Calculated properties

MS2 predicts that a neutral missing germanium atom (VGe) in NbGe₂ in P3₂12 (27 atoms per supercell) has a density of states within about 0.4 eV of the Fermi level of 0.375 states/eV per atom. GGA-PBE gives NaLiTaNbO₆ in R3 a density of 5.682 g/cm³, a mean distance to the nearest neighbour of 1.983 Å, a lattice constant a of 5.389 Å, a lattice constant c of 13.94 Å, a mean distance from Nb to its 3 nearest neighbours of 1.902 Å and a mean distance from Ta to its 3 nearest neighbours of 1.916 Å. MS2 gives the (010) surface of Ta2NbC3 in Immm (9.0 Å film) a work function of 3.53 eV. GGA-PBEsol predicts that CdZnO₂ (112̄0) in R3m (8.4 Å thick) has an ionization energy of 5.71 eV. HSE06@PBE gives a (10-10) film of MgTe (about 12 Å thick, with S for the outermost Te) a theoretical smallest direct gap of 3.156 eV. r²SCAN gives the (11-20) surface of SrZrO2 in R3m (3.6 Å film) a surface energy of 0.48 J/m2. AM05 gives V₂TaNbO₈ in C222 a largest spin moment on one atom of 1.683 μB. DFT-LDA gives a substitutional aluminum impurity at the silicon site (AlSi) (site 1 of 2) in SnSi₃O₈ in Cmmm (substituted fraction x = 1/6) a lattice constant a of 6.046 Å, a lattice constant b of 6.181 Å, a lattice constant c of 5.687 Å, a mean distance from the doped site to its 6 nearest neighbours of 1.889 Å and a change in volume per atom of 1.696 %. GGA-PBE predicts that HfTiO₄ (001) in P2₁ (5.1 Å thick) has an ionization energy of 4.56 eV. r²SCAN gives rock-salt RbCl (001) (16.7 Å thick) a surface energy of 0.13 J/m2. GGA-PBEsol predicts that the (110) surface of SnS2 in I-42d (12.2 Å film) has a mean distance to the nearest neighbour of 2.362 Å, a distance between the film's outermost nuclei of 11.59 Å and a shortest distance between two atoms of 2.212 Å. GGA-PBEsol predicts that Ta₂NbCo₉ (0001) in P3̄m1 (18.9 Å thick) has a density of states within about 0.2 eV of the Fermi level of 1.280 states/eV per atom. Experimentally, MgO (Fm-3m) has an electron affinity of 1 eV. GGA-PBE predicts that MgO (110) in Fm3̄m (4.5 Å thick) has an electron affinity of 3.20 eV. DFT-LDA gives a neutral missing arsenic atom (VAs) in Li₄ZnCd₃As₄ in P4̄3m (pure-element reservoirs, 24-atom supercell) (remark: doubtful: it includes the strain energy of another functional's geometry) a formation energy of 2.62 eV. GGA-PBEsol predicts that VWFe4Al2 in P4/mmm has a largest spin moment on one atom of 0.236 μB. PBE+D3(BJ) predicts that WMoTe4 in Cm has a bulk modulus of 48 GPa. Measurements on MnGe (P213) find a saturation moment per atom of 1 μB (cubic B20 (FeSi type), ceramic, high-field magnetisation). GGA-PBEsol gives B20 MnGe a net magnetic moment of 1.00 μB/atom. PBE+D3(BJ) predicts that a sheet of ZrSnN2Cl2 in C2/m (1 layer) has a mean distance to the nearest neighbour of 2.312 Å, a height between the outermost atoms of 6.477 Å, a lattice constant a of 3.500 Å and a lattice constant b of 6.340 Å. LDA (VWN) gives hexagonal Ag2O in P-3m1 a density of states within about 0.2 eV of the Fermi level of 0.613 states/eV per atom and a mean Fermi velocity of 3.920 10⁵ m/s. GGA-PBEsol predicts that a substitutional tungsten impurity at the hafnium site (WHf) (site 3 of 3) in Hf₅C₂N₃ in C2/m (10% W substitution) has a density of states within about 0.4 eV of the Fermi level of 0.242 states/eV per atom. In experiments on TaC (Fm-3m), the volume is 11.04 Å³/atom (diffraction). GGA-PBEsol gives WC-type TaC a volume of 11.3 Å³/atom. SevenNet-l3i5+D3(BJ) (machine-learned potential) gives In₃Ga₃S₂Se₄ in Cm a bulk modulus of 29 GPa. r2SCAN+D3(BJ) predicts that PbSi₂GeSn₂ in P3m1 (remark: doubtful: it includes the strain energy of another functional's geometry) has a formation energy of 0.19 eV/atom. PBE0@PBE gives GeSi₅ (010) in Imm2 (5.8 Å thick hydrogen-passivated film) an electron affinity of 2.64 eV. r²SCAN predicts that the (010) surface of TiTaSi2 in P-6m2 (5.8 Å film) has a density of states within about 0.2 eV of the Fermi level of 0.698 states/eV per atom. PBEsol+D3(BJ) predicts that a 2D sheet of LiOH in P4/nmm (4L) has a theoretical smallest direct gap of 3.864 eV. r²SCAN predicts that a neutral missing nitrogen atom (VN) (next to 2 Hf, 3 Ti and 1 Zr) in HfZrTi₂N₄ in I4̄m2 (pure-element reservoirs, 32-atom supercell) (remark: doubtful: it includes the strain energy of another functional's geometry) has a formation energy of 3.53 eV. GGA-PBEsol gives T′-La₂CuO₄ in I4/mmm (remark: doubtful) a density of states within about 0.2 eV of the Fermi level of 0.163 states/eV per atom. GGA-PBE gives MgHgS₂ (110) in P4/mmm (10.9 Å thick) a work function of 4.97 eV. r²SCAN gives a substitutional indium impurity at the lead site (InPb) (site 1 of 3) in Sn₂Pb₃SSe₄ in Cm (11.1% In substitution) a lattice constant a of 13.56 Å, a lattice constant b of 6.054 Å, a lattice constant c of 9.566 Å, a mean distance from the doped site to its 6 nearest neighbours of 2.975 Å and a change in volume per atom of -1.877 %. GGA-PBEsol predicts that Cs2Ag4Cl4IBr in Pm has a volume of 31.0 Å³/atom. PBE+D3(BJ) predicts that a sheet of CaBiS2F in P4/nmm (2 layers) has a hole mass (harmonic mean over directions) of 0.092 m_e.